r2SCAN+rVV10 run on Sr₂IrPtIn₄ in Amm2, cell parameters taken from Sr₂CoIrIn₄ finished: computed energy gap = 0.0 eV
HSE06 run on Ru4Al3In9 in P1, +2.4% biaxial strain in the (001) plane finished: computed energy gap = 0.3 eV
r2SCAN+rVV10 run on Sc3C2 in P-3m1, at 5 GPa finished: computed energy gap = 0.0 eV
HSE06 run on Si₄C₃Ge in I4̄2m, uniaxially strained by +1.6% along [001], zero transverse strain finished: computed energy gap = 0.8 eV
HSE12s run on Nb₂O₅ in C2/m, uniaxially strained by +3% along [001], zero transverse strain finished: computed energy gap = 4.2 eV [lab value: unstrained Nb2O5 (amorphous): band gap 3.4 eV]
HSE06 run on CdZn5S4Se2 in P3m1, at 1 GPa finished: computed energy gap = 2.5 eV
evGW0@r2SCAN run on GaAlNP in Cc finished: computed energy gap = 2.6 eV
HSE06 run on ordered BaS₀.₂Se₀.₈ in Immm finished: computed energy gap = 2.9 eV
HSE06 run on ordered In₀.₅Ga₀.₅N in R3̄m, under an applied pressure of 6 GPa finished: computed energy gap = 1.9 eV [lab value: In0.5Ga0.5N (alloy, wurtzite, P63mc): band gap 1.75 eV (film, 295 K, optical absorption)]
PBEsol+DMFT run on Ca₂CoNi₂ in C2/m (remark: not the ground state) finished: computed energy gap = 0.0 eV
HSE06 run on ordered Sc₀.₂₅Al₀.₇₅N in P3m1, ε_biax = -1% in the (0001) plane finished: computed energy gap = 4.2 eV
LDA run on PdNi₂Al in P4/mmm, under an applied pressure of 2.5 GPa finished: computed energy gap = 0.0 eV
DD-r2SCANH run on KBeSb in P6₃/mmc finished: computed energy gap = 1.6 eV
HSE06 run on Be₂Zn₂STe₃ in Pmm2 finished: computed energy gap = 2.4 eV
RS-DDH run on Ba₂CdB₂O₆ in C2/m finished: computed energy gap = 6.2 eV
RS-DDH+SOC run on SrBi2O4 in C2/m finished: computed energy gap = 4.1 eV
HSE06 run on ScZrIr₂ in Cmmm finished: computed energy gap = 0.0 eV
HSEsol+SOC run on Y₃GaAlSb₅ in R3m finished: computed energy gap = 0.6 eV
HSE06 run on ScMoN₃ in Ama2 finished: computed energy gap = 1.7 eV
r2SCAN run on PtAgZn₂ in Fm3̄m finished: computed energy gap = 0.0 eV
HSE06 run on Mg₂ZnCdSe₄ in I4̄ finished: computed energy gap = 2.7 eV
PBEsol run on RbScO₂ in P6₃/mmc finished: computed energy gap = 3.4 eV
rMS-RPBEl run on PbSiO₃ in Pm3̄m, (001) biaxial strain, ε∥ = -4.5%, ε⊥ = 0 finished: computed energy gap = 2.4 eV
HSE06 run on RaNiBr₆ in R3̄m (remark: doubtful) finished: computed energy gap = 0.7 eV